With vdW-DF-cx, we obtain for Nb₂S₃Te (Pmn2₁, no. 31) an electronic density of states near the Fermi level (within about 0.4 eV) of 0.666 states/eV per atom.
Calculations on a neutral C interstitial in Sc6CdIn (P-6m2) (24-atom cell, from the pure elements) with r2SCAN (remark: doubtful: it includes the strain energy of another functional's geometry) yield an E_f of -2.4 eV.
With PBEsol, we obtain for BaSrZrTiO₆ (Pmmm, no. 47) (remark: doubtful: the cell and its end members may not have kept one structure) an energy relative to the composition-weighted average of Ba₂ZrTiO₆ and Sr₂ZrTiO₆ in their P4/mmm forms of 1.917 meV per atom.
Calculations on the (11-20) surface of Hg5Se2Te3 (R3m) (6.8 Å film) with PBEsol yield a CBM depth below vacuum of 4.4 eV.
With PET-OMAD-S (machine-learned potential), we obtain for hcp magnesium metal an elastic stiffness constant C44 of 18.27 GPa, a Poisson's ratio ν_H in the Hill approximation of 0.266, a longitudinal sound velocity v_l (polycrystalline) of 5.853 km s⁻¹, a polycrystalline shear wave velocity of 3.303 km s⁻¹ and a Debye temperature derived from elastic moduli of 388.0 K. In experiments on Mg (P63/mmc), the C44 is 16 GPa (hexagonal, single crystal), the Poisson's ratio is 0.29 (hcp, polycrystal), the longitudinal speed of sound is 5.77 km/s (drawn, annealed), the transverse speed of sound is 3050 m/s (mean value) and the Debye temperature is 320 K (calorimetric, from Cv measurements).
With PBEsol, we obtain for theta-Al2O3 (C2/m) a volume per atom of 10 A^3/atom. As measured, it has a volume of 9.37 Å³/atom (diffraction).
Calculations on the (010) Hg₂ZnTe₃ surface (Imm2, no. 44) (6.7 Å film) with HSE06 yield a CBM depth below vacuum of 3.7 eV.
With PBEsol, we obtain for Cd5SeTe4 (R3m) a bulk modulus of 44 GPa.
Calculations on a C_N center (next to 3 Al and 1 Ga) in InGaAl₂N₄ (Pm, no. 6) (12.5% C) with HSEsol (remark: doubtful) yield a calculated largest eigenvalue gap in the neighborhood of the Fermi level of 1.766 eV.
With PBE+D3(BJ), we obtain for a 2D form of ScSbSTe₂ (Cm, no. 8) (1 layer) (remark: doubtful) an IP of 5.0 eV.
Calculations on the (100) Ni₃Fe surface (Pmmn, no. 59) (4.0 Å film) with PW91 yield a work function of 4.9 eV.
With AM05, we obtain for a neutral Nᵢ center in face-centered cubic aluminum (36-atom cell) an electronic density of states near the Fermi level (within about 0.4 eV) of 0.401 states/eV per atom.
Calculations on the (010) InAlO₃ surface (Cc, no. 9) (12.1 Å film) with PBEsol yield an IP of 6.6 eV.
With PET-OMat-S (machine-learned potential), we obtain for a neutral V_Hf center (site 1 of 2) in Hf₂ZrTiN₄ (R3m, no. 160) (32-atom cell, from the pure elements) an E_f of 2.3 eV.
With HSE06@PBE, we obtain for a 2D form of BiSbS₃ (R3m, no. 160) (3 layers) a calculated lowest direct bandgap of 0.961 eV.
With r2SCAN, we obtain for Bi substituting for Si in willemite-II Si3N4 (I-43d) (1 in 12) a total magnetic moment per cell of 0.999 μB and a largest on-site spin moment of 0.154 μB.
With PET-OMAD-S+D3(BJ) (machine-learned potential), we obtain for Cd₃Hg₃S₃TeSe₂ (P31m, no. 157) a bulk modulus of 57 GPa.
Calculations on YGaAlN₃ (Cm, no. 8) with PBE yield an average bond length from Ga to its 4 closest atoms of 1.970 Å.
Calculations on Cl substituting for O (site 3 of 4) in SrCaIr3O8 (R3m) (1 in 16) with PBEsol yield a substitutional energy of 2.0 eV.
Calculations on the (010) surface of monoclinic HfO2 (P21/c) (10.3 Å film) with PBEsol yield a γ_surf of 2.7 J/m².
With PET-OMAD-S (machine-learned potential), we obtain for HfSnS4 (Imma) a bulk modulus of 43 GPa.
With PBEsol, we obtain for GaAl₅P₆ (P1, no. 1) a lattice constant a of 3.868 Å, a lattice parameter b of 6.691 Å and a c lattice constant of 10.22 Å.
With r2SCAN, we obtain for a neutral N vacancy (site 1 of 2) in delta-MoN (P63mc) (32-atom cell) an electronic density of states near the Fermi level (within about 0.4 eV) of 0.369 states/eV per atom.
Calculations on a neutral Ge_Si center in Mg₂GeSiO₆ (R3, no. 146) (40-atom cell) with HSEsol yield a calculated largest eigenvalue gap in the neighborhood of the Fermi level of 6.086 eV and a calculated gap between the highest occupied and lowest unoccupied levels of 6.086 eV.
With rigid-ion Morse (force field), we obtain for Al₄GeO₈ (C2/m, no. 12) (remark: without LO-TO splitting) a top zone-centre optical mode of 954 cm-1.
Calculations on a (112̄0) slab of Ga₂PSb (about 8 Å thick, with As for the outermost Sb) with PBE yield a mean nearest-neighbour (NN) spacing of 2.416 Å, a thickness between the outermost atoms of 6.705 Å and a minimum distance d_min from a substitution site to any atom in the rest of the slab of 2.429 Å.
With PBEsol, we obtain for the (112̄0) TaWN₂ surface (P3m1, no. 156) (4.5 Å film) a mean nearest-neighbour (NN) spacing of 1.994 Å, a slab thickness d between the centres of the outermost atoms of 3.290 Å and a minimum nearest-neighbour distance of 1.937 Å.
With mBJ, we obtain for a neutral Ge vacancy (site 2 of 7) in Ge7Si (P3m1) (32-atom cell) a largest on-site spin moment of 0.000 μB.
With optB86b-vdW, we obtain for a (100) slab of iridium monosilicide (IrSi) (about 8 Å thick, with C for the outermost Si) (remark: doubtful) an electronic density of states near the Fermi level (within about 0.2 eV) of 0.414 states/eV per atom.
With HSE06@PBE, we obtain for wurtzite AlP (P63mc) a calculated lowest direct bandgap of 3.213 eV. In the lab, AlP (F-43m) shows a smallest direct gap of 3.62 eV.
Calculations on the (110) surface of Al3PN2 (Cmc21) (5.0 Å film) with PBE0@PBE yield a calculated lowest direct bandgap of 3.640 eV.
Calculations on the (110) surface of TiVSi4 (F222) (4.1 Å film) with PBE yield a mean nearest-neighbour (NN) spacing of 2.496 Å, a slab thickness d between the centres of the outermost atoms of 2.349 Å and a minimum nearest-neighbour distance of 2.444 Å.